Simulation summary

Ag2Zr(SeO3)2F2 (Cmce)
functional: hybrid DFT (HSE06)
calculated direct band gap: 3.75 eV
calculated SOC-corrected band gap: 3.71 eV
measured: band gap = 3.12 eV (powder, 295 K, diffuse reflectance)

Br<sub>6</sub>Se<sub>4</sub>Yb (P-1)
functional: r2SCAN+rVV10
formation energy: -0.69 eV per atom

Ni6Ge2B (P-62m)
functional: DFT (r2SCAN)
⟨ε<sub>2</sub>^inter⟩ (800–2500 nm): 25

CsAlVF6 (Imma)
functional: r2SCAN+U
hole effective mass along [010]: 2.5 m0